Calculated properties

cubic perovskite lead(II) titanate, external pressure of 5 GPa by HSE06 → theoretical VBM–CBM gap 2.73 eV
tetragonal hafnium(IV) silicate (I-4m2, no. 119), at the lattice parameters of HfTiO4 by PBEsol → lowest optical phonon frequency at Γ (imaginary shown as negative) -224.9 cm-1
monoclinic Co5AgCu2 (Pm, no. 6), (100) in-plane biaxial strain of +1.6%, no out-of-plane cell relaxation by PBE → average nearest-neighbor distance 2.502 Å, minimum distance from Ag to its nearest neighbors 2.570 Å, longest Ag–X distance (X = first-shell neighbor) 2.668 Å
NiPS3 (C2/m), +1.5% biaxial strain in the (001) plane, other dimensions held by r2SCAN+rVV10 → magnetization M 0.00 μ_B/atom
monoclinic Ga2Al5As7 (C2, no. 5), C2 ordering, 52% unlike pairs by PBEsol → ΔH_f -0.39 eV/atom
hexagonal germanium(IV) oxide by HSEsol → theoretical minimum direct energy gap 5.294 eV; vs measured: band gap = 6.6 eV (hexagonal, quartz type)
trigonal lanthanum aluminium oxide (P3m1, no. 156) by SevenNet-0+D3(BJ) (machine-learned potential) → ΔH_f -2.89 eV/atom; vs measured: LaAlO3 (perovskite, R-3c): formation enthalpy = -1801.6 kJ/mol, or -3.7345 eV/atom (298 K)
monoclinic PdAu4Cu3Sn4 (C2/m, no. 12), ε_[001] = -3.6%, uniaxial by PBE → density of electronic states g(E) within roughly 0.4 eV on either side of the Fermi level 0.340 states/eV per atom
rutile HfO2 (P42/mnm), +1.5% biaxial strain in the (001) plane by LDA → theoretical minimum direct energy gap 3.727 eV; vs measured: unstrained HfO2 (monoclinic, P21/c): smallest direct gap = 5.61 eV (powder, 300 K, diffuse reflectance)
cubic In2Cu (Fm-3m, no. 225) by PBE → ΔH_f 0.05 eV/atom
hexagonal Co6TiSiGe5 (P6mm, no. 183) by PBEsol → volume per atom 12.3 Å^3/atom
trigonal ordered In0.5Ga0.5Sb (P3m1, no. 156), ε_[1-100] = -1.5%, uniaxial by PBE → theoretical VBM–CBM gap 0.00 eV; vs measured: unstrained In0.5Ga0.5Sb (alloy, F-43m): band gap = 0.43 eV
W3Mo2Si10 (C2/m), +0.5% uniaxial strain along [001] by PET-OMAD-S (machine-learned potential) → volume per atom 13.4 Å^3/atom
tetragonal BaCaNb2O6 (P4/mmm, no. 123) by MACE-MPA-0 (machine-learned potential) → ΔH_f -2.86 eV/atom
GaBN2 (P-62m), at 2 GPa by HSE06@PBE → theoretical minimum direct energy gap 3.433 eV
trigonal Ti2Te3 (P-31c, no. 163), ε_[0001] = +0.8%, uniaxial by PET-OMat-S (machine-learned potential) → volume per atom 25.7 Å^3/atom
monoclinic Zn2GaAl3O8 (Cm, no. 8) by LDA → theoretical minimum direct energy gap 2.470 eV
Y2ZnO4 (I4/mmm), at 4 GPa by PBEsol → volume per atom 12.0 Å^3/atom
trigonal PbSi3C4 (P3m1, no. 156) by GFN1-xTB (tight binding) → B_0 175 GPa
cubic SrSbO3 (Pm-3m, no. 221) by r2SCAN → density of electronic states g(E) within roughly 0.2 eV on either side of the Fermi level 0.131 states/eV per atom
hexagonal CdSc2SnO6 (P-6m2, no. 187) by r2SCAN → volume per atom 13.3 Å^3/atom
monoclinic ordered Ga0.75In0.25P (Cm, no. 8) by revPBE+D3(BJ) → theoretical minimum direct energy gap 0.947 eV
hexagonal CoFe (P-6m2, no. 187) by PBEsol → resistivity–mean free path product in the basal plane 4.149 10⁻¹⁶ Ω m², ρλ product along [001] 4.168 10⁻¹⁶ Ω m²
orthorhombic BaTiO2S (Pmm2, no. 25) by PBE → ΔH_f -2.50 eV/atom